Calculated properties

compound & symmetry & system & theory & result & expt. \\
\hline
beta-LiAl & Fd-3m & - & rev-vdW-DF2 & DOS near E$_F$ (about ±0.2 eV) 0.166 states/eV per atom; Fermi velocity averaged over the Fermi surface 5.425 10⁵ m/s & - \\
K$_2$MnS$_2$ & Ibam & +1.6% uniaxial strain along [100] & DFT-PBEsol & hole conductivity effective mass (directional harmonic mean) 0.917 m0; maximum atom-resolved spin moment 4.059 Bohr magnetons; strain energy per atom 0.325 meV/atom; uniaxial stress (tension positive) 0.357 GPa & unstrained K2MnS2 (orthorhombic K2MnS2 type, Ibam): ordered moment 2.279 μB (single crystal, for Mn, 4 K, single-crystal neutron diffraction) \\